HSE06 gives the Ta-V-Mo-Rh compound TaVMoRh in F-43m an average volume per atom of 14.9 Å^3/atom.
HSE06 predicts that HgZn3S4 in P-43m has a computed minimum vertical band gap of 2.408 eV.
HSE06 predicts that NaCaLaF₆ (sodium calcium lanthanum fluoride) in P3 (under biaxial strain of -3% in the (0001) plane) has a computed band gap Eg of 9.85 eV.
SOGGA11 gives TiAl3-type VPt₃ (+0.75% uniaxial strain parallel to [110]) an electronic density of states near the Fermi level (within about 0.2 eV) of 0.997 states/eV per atom, an average electron speed at the Fermi level of 2.849 10⁵ m/s, a largest on-site spin moment of 0.000 μB, a total energy per atom referenced to zero strain of 0.756 meV per atom and a stress along the uniaxial loading direction (positive for tension) of 2.425 GPa. As measured, unstrained VPt3 (phase not stated) has an ordered moment of 1 μB (for V, 1.7 K, atomically ordered).
optB88-vdW gives the Ni-Pt-Pd compound Ni₂PtPd in P4/mmm an average volume per atom of 13.3 Å^3/atom.
SCAN+rVV10 predicts that Li₂AcAlSe₃S in Cm has an average volume per atom of 22.9 Å^3/atom.
HSE06 gives Cd₄SSe₂Te in R3m an average volume per atom of 23.5 Å^3/atom.
PBEsol gives Ag2CdSiS3Se in Cm a ΔEf of -0.43 eV/atom.
r2SCAN gives zinc(II) oxide in I4cm (under biaxial strain of -1.5% in the (110) plane) a lattice constant a of 6.395 Å, a c-axis lattice parameter of 5.125 Å, a theoretical density of 5.160 g/cm^3, an avg. NN distance rNN of 1.898 Å, a shortest O–neighbor distance in the first coordination shell of 1.889 Å and a maximum first-shell bond length around oxygen of 2.015 Å. Experimentally, unstrained ZnO (P63mc) has a density of 5.61 g/cm³ (theoretical density).
HSE06+D3(BJ) gives 2H-tungsten diselenide (shear strain of +1.5% between the [11-20] and [0001] directions) a computed minimum vertical band gap of 1.944 eV. In the lab, unstrained WSe2 (P63/mmc) shows a smallest direct gap of 1.62 eV (300 K, piezoreflectance).
MACE-MPA-0 (machine-learned potential) predicts that the Ti-Ta-W-Ag compound TiTaWAg in P4mm has a bulk modulus B0 of 150 GPa.
PBEsol predicts that iron disilicide in Fm-3m (under biaxial strain of +1.2% in the (001) plane) has an average volume per atom of 12.8 Å^3/atom. Experimentally, unstrained FeSi2 (P4/mmm) has a volume of 12.88 Å³/atom (diffraction).